DFT results

According to DFT (LDA), the Au-Pd-In-Sn compound Au2PdInSn4 (space group P2/m) has a density of electronic states g(E) within roughly 0.2 eV on either side of the Fermi level of 0.431 states/eV per atom.
At the DFT-PBEsol level, TaWTiN3 (tantalum tungsten titanium nitride) (space group P-6) shows a calculated density of 11.87 g/cm^3, an average nearest-neighbor distance of 2.050 Å, a lattice parameter along the a axis of 5.101 Å, a cell parameter along the c axis of 2.823 Å and a mean distance between the titanium site and the 6 closest atoms of 2.113 Å.
According to revPBE, wurtzite SiGe (space group P63mc) has a relative total energy (P-3m1 phase taken as zero) of 10.51 meV atom⁻¹.
At the PW91 level, LaAg2 (space group P6/mmm) shows an enthalpy of formation of -0.32 eV/atom.
According to DFT-PBEsol, a nanosheet of indium monosulfide (-0.75% in-plane uniaxial strain perpendicular to the shortest lattice vector) (remark: doubtful) has a hole eff. mass (directional harmonic avg.) of 3.798 m_0.
According to PBE+U, BaSr2V3O9 (space group C2221) has a largest local magnetic moment (spin contribution) of 1.060 μB.
At the MACE-MPA-0 (machine-learned potential) level, InGa3Sb4 (indium gallium antimonide) (space group P-43m) (ε_biax = -2.25% in the (111) plane, all other strains zero) shows an E_strained − E_unstrained of 12.04 meV atom⁻¹ and a mean in-plane stress (negative in compression) of -2.863 GPa.
At the MACE-MPA-0 (machine-learned potential) level, GeHgSTe (space group P4/mmm) shows an enthalpy of formation of -0.01 eV/atom.
At the SevenNet-0 (machine-learned potential) level, Cs2RbTaO8 (cesium rubidium tantalum oxide) (space group I-42m) (ε_biax = +3% in the (001) plane, all other strains zero) shows an E_strained − E_unstrained of 6.622 meV atom⁻¹ and a mean in-plane stress (negative in compression) of 1.703 GPa.
At the PBE+D3(BJ) level, Hf3TiS8 (hafnium titanium sulfide) (space group P2/m) (remark: doubtful) shows a CBM effective mass of 0.67 m_0.
According to DFT (LDA), the Co-Ni-Cu compound Co4Ni3Cu (space group Pmmm) has a total magnetic moment per atom of 1.00 μB/atom.
At the rigid-ion Morse (force field) level, SnGeO4 (space group P21/c) (biaxial ε_∥ = +0.5%, (001) plane) shows an E_strained − E_unstrained of 0.763 meV atom⁻¹ and a mean in-plane stress (negative in compression) of 2.283 GPa.
At the rev-vdW-DF2 level, Re2SSeTe2 (space group P3m1) shows a lattice parameter along the a axis of 3.398 Å, a cell parameter along the c axis of 13.10 Å, a calculated density of 9.363 g/cm^3 and an average nearest-neighbor distance of 2.581 Å.
According to DFT-PBEsol, CuAu-type copper indium sulfide (ε_[100] = -2%, uniaxial) has a mean atomic volume of 20.6 A^3/atom. Experiment gives unstrained CuInS2 (I-42d) a volume of 21.04 Å³/atom (diffraction).
At the PET-OMAD-S+D3(BJ) (machine-learned potential) level, a nanosheet of BiSbSe3 (both in-plane lattice constants changed by +2.25%) (remark: without LO-TO splitting) shows a highest-frequency Γ mode without LO–TO splitting of 204 1/cm.
At the MACE-MPA-0 (machine-learned potential) level, In3PAs2 (space group Pmm2) (biaxial ε_∥ = +1%, (001) plane) shows a mean atomic volume of 28.8 A^3/atom.
According to CHGNet 0.3.0 (machine-learned potential), L12 Ni3Fe (space group Pm-3m) (+1.2% biaxial strain in the (001) plane) has an E_strained − E_unstrained of 0.904 meV atom⁻¹ and a mean in-plane stress (negative in compression) of 0.971 GPa.
At the PET-OMAD-S+D3(BJ) (machine-learned potential) level, Sc2Ga2Al3N7 (scandium gallium aluminum nitride) (space group Cm) shows a mean atomic volume of 9.3 A^3/atom.
At the MACE-MPA-0 (machine-learned potential) level, bismuth oxytelluride (space group I4/mmm) shows a mean atomic volume of 20.6 A^3/atom.
According to DFT-PBE, Li4NbO4 (lithium niobium oxide) (space group I4/m) has a density of electronic states g(E) within roughly 0.2 eV on either side of the Fermi level of 0.030 states/eV per atom.
At the DFT (LDA) level, Ga4S3Se3 (space group P2/m) shows a mean atomic volume of 19.9 A^3/atom.
According to PET-MAD-S 1.6 (machine-learned potential), TiPdSi2 (titanium palladium silicide) (space group Pmc21) (biaxial ε_∥ = +1%, (010) plane) has an E_strained − E_unstrained of 1.183 meV atom⁻¹ and a mean in-plane stress (negative in compression) of 1.321 GPa.
At the DFT-PBE level, In2Ga2PSb3 (space group Amm2) (ε_biax = +2.4% in the (001) plane, all other strains zero) shows an E_strained − E_unstrained of 10.19 meV atom⁻¹ and a mean in-plane stress (negative in compression) of 2.071 GPa.
According to DFT-PBE, Ta6C2N (space group P312) (biaxial ε_∥ = -1.5%, (0001) plane) has a mean atomic volume of 13.5 A^3/atom.
At the DFT-PBE level, HfTaV2S8 (hafnium tantalum vanadium sulfide) (space group P2/m) shows a computed band-gap energy of 0.00 eV.
At the DFT-PBEsol level, WC (space group F-43m) (remark: without LO-TO splitting) shows a highest-frequency Γ mode without LO–TO splitting of 630 1/cm.
According to r²SCAN+rVV10, L12 NbIr3 has a c44 of 265.3 GPa, a VRH Poisson's ratio of 0.236, a longitudinal wave speed c_L in a polycrystal of 5.862 km/s, a v_t (polycrystal) of 3.445 km/s and a Debye temperature from elastic constants of 462.0 K.
At the MACE-MPA-0 (machine-learned potential) level, Al4Te2SeS (space group Pm) shows a mean atomic volume of 29.1 A^3/atom.
At the Stillinger-Weber (force field) level, CdZnS2 (cadmium zinc sulfide) (space group R3m) (ε_[0001] = -1.6%, uniaxial) shows an E_strained − E_unstrained of 2.061 meV atom⁻¹ and a σ (uniaxial, tension positive) of -1.885 GPa.
According to DFT-r2SCAN, Ge3Si3N8 (space group Imm2) has a mean atomic volume of 9.1 A^3/atom.
According to rev-vdW-DF2, galena (lead(II) sulfide) (ε_[001] = +2.4%, uniaxial) has a CBM effective mass of 0.15 m_0. In experiments on unstrained PbS (Fm-3m), the electron mass is 0.1 m_e.
According to TPSS, the Fe-Pt-Ni-Ag compound Fe5Pt2Ni4Ag (space group Pmm2) (shear strain of +0.75% between the [010] and [001] directions) has a density of electronic states g(E) within roughly 0.4 eV on either side of the Fermi level of 0.770 states/eV per atom, a DOS spin polarization near E_F of -49.35 % and a largest local magnetic moment (spin contribution) of 2.844 μB.